Calculated properties

Formula; Space group; System; Functional; Result; experiment
B2 VMn; -; -; DFT-r2SCAN; volume 11.6 Å^3/atom; volume 12.19 Å³/atom (diffraction)
RuIrSi2; P4/mmm; on the lattice of RuCoSi2; SCAN; theoretical band gap 0.00 eV; -
carborundum; No. 156; -; DFT-HSE06; theoretical band gap 1.53 eV; SiC (4H, P63mc): band gap 3.2 eV (scanning tunnelling spectroscopy)
B2 IrAl; Pm-3m; at 2 GPa; DFT-PBEsol; "λ 0.100; electron mean free path at room temperature 115.0 nm"; -